First-principles data

DFT-PBEsol predicts that CoNi$_{3}$Fe$_{3}$Mn [Pmm2, orthorhombic] (under 9 GPa) has a lattice constant a of 3.958 Å, a lattice constant b of 7.931 Å, a lattice constant c of 5.333 Å, a density of 9.077 g/cm³, a mean distance to the nearest neighbour of 2.366 Å and a shortest distance from Co to its first shell of neighbours of 2.375 Å.
DFT-PBE predicts that Zn$_{2}$Fe$_{6}$Pr$_{3}$ [Im$\bar{3}$m, cubic] has a lattice constant a of 9.160 Å.
DFT-PBEsol gives hexagonal Li3Sb [P63/mmc] (at 1.5 GPa) a lattice constant a of 4.576 Å, a lattice constant c of 8.117 Å, a density of 3.217 g/cm³, a mean distance to the nearest neighbour of 2.636 Å, a shortest distance from Li to its first shell of neighbours of 2.629 Å and a longest distance from Li to its first shell of neighbours of 3.004 Å. In the lab, Li3Sb (Na3As type, P63/mmc) at ambient pressure shows a = 4.7, c = 8.31 Å. In the lab, Li3Sb (hexagonal, P63/mmc) at ambient pressure shows a density of 2.96 g/cm³ (calculated density).
DFT-PBEsol gives HfZrNbN3 [P3m1] (+1.5% uniaxial strain along [0001]) a lattice constant a of 3.146 Å, a lattice constant c of 7.879 Å, a density of 9.953 g/cm³, a mean distance to the nearest neighbour of 2.224 Å, a shortest distance from N to its first shell of neighbours of 2.211 Å and a longest distance from N to its first shell of neighbours of 2.293 Å.
DFT-PBEsol gives TaTiZrN$_{3}$ [P3m1, trigonal] a lattice constant a of 3.094 Å, a lattice constant c of 7.601 Å, a density of 9.542 g/cm³ and a mean distance to the nearest neighbour of 2.170 Å.
DFT-PBEsol gives SnHfC$_{2}$O$_{8}$ [I$\bar{4}$m2, tetragonal] (under 1.5 GPa) a lattice constant a of 6.411 Å, a lattice constant c of 5.386 Å, a density of 6.739 g/cm³, a mean distance to the nearest neighbour of 1.518 Å and a mean distance from the Sn site to its 8 nearest neighbours of 2.147 Å.
DFT-PBEsol predicts that VNbO$_{4}$ [Cmmm, orthorhombic] (+0.75% (001) biaxial strain) (remark: not the ground state) has a lattice constant a of 6.600 Å, a lattice constant b of 6.686 Å, a lattice constant c of 2.941 Å, a density of 5.319 g/cm³, a mean distance to the nearest neighbour of 1.971 Å and a shortest distance from O to its first shell of neighbours of 1.959 Å.
DFT-PBE predicts that BiPtHg [P4/nmm, tetragonal] (under 1.5 GPa) has a lattice constant a of 4.132 Å, a lattice constant c of 7.797 Å, a density of 15.08 g/cm³, a mean distance to the nearest neighbour of 2.848 Å and a mean distance from the Bi site to its first shell of neighbours of 2.811 Å.
r²SCAN+D3(BJ) gives SnGeSe$_{4}$ [P$\bar{3}$m1, trigonal] (uniaxial strain ε = -1.2% along [0001]) a lattice constant a of 3.716 Å, a lattice constant c of 12.19 Å, a density of 5.775 g/cm³, a mean distance to the nearest neighbour of 2.638 Å, a shortest distance from Sn to its first shell of neighbours of 2.682 Å and a longest distance from Sn to its first shell of neighbours of 2.682 Å.
DFT (r2SCAN) gives ZnCdTe2 [P-4m2] a lattice constant a of 4.460 Å, a lattice constant c of 6.389 Å, a density of 5.657 g/cm³, a mean distance to the nearest neighbour of 2.707 Å, a shortest distance from Cd to its first shell of neighbours of 2.821 Å and a longest distance from Cd to its first shell of neighbours of 2.821 Å.
rev-vdW-DF2 predicts that Cr$_{2}$OSeBr$_{2}$ [Pmm2, orthorhombic] has a lattice constant a of 3.372 Å, a lattice constant b of 4.800 Å, a lattice constant c of 7.635 Å, a density of 4.820 g/cm³ and a mean distance to the nearest neighbour of 2.316 Å.
PBE+U predicts that Li2Ni2F7 [Ima2] has a lattice constant a of 10.45 Å, a lattice constant b of 6.768 Å and a lattice constant c of 7.421 Å.
rVV10 gives Ge$_{3}$HfTi$_{2}$O$_{9}$ [P4mm, tetragonal] a lattice constant a of 3.857 Å, a lattice constant c of 13.40 Å, a density of 5.300 g/cm³ and a mean distance to the nearest neighbour of 1.975 Å.
PBE+U gives CrMnKF$_{6}$ [Imma, orthorhombic] a lattice constant a of 7.437 Å, a lattice constant b of 7.519 Å and a lattice constant c of 10.72 Å.
DFT-PBE predicts that TaV2MoCN3 [P3m1] (-2.4% biaxial strain in the (0001) plane) has a lattice constant a of 2.781 Å, a lattice constant c of 11.20 Å, a density of 9.581 g/cm³, a mean distance to the nearest neighbour of 2.095 Å, a shortest distance from Mo to its first shell of neighbours of 2.151 Å and a longest distance from Mo to its first shell of neighbours of 2.184 Å.
DFT-PBEsol predicts that fergusonite NbYO$_{4}$ (uniaxial strain ε = +1.5% along [001]) has a lattice constant a of 7.057 Å, a lattice constant b of 10.87 Å, a lattice constant c of 5.133 Å, a density of 5.597 g/cm³, a mean distance to the nearest neighbour of 1.952 Å and a shortest distance from Y to its first shell of neighbours of 2.304 Å. In experiments on NbYO4 (C2/c), a = 7.645, b = 10.999, c = 5.317 Å (structure refinement by Weitzel & Schröcke, on the paper's own axes). In experiments on unstrained NbYO4 (β-fergusonite, C2/c), the density is 5.57 g/cm³ (calculated from cell).